TmCuAs2 (P4/nmm): calculated and measured properties

Volume: calculated: r2SCAN 18.07 Å³/atom; PBE 18.39 Å³/atom | expt.: 18.15 Å³/atom (295 K, diffraction)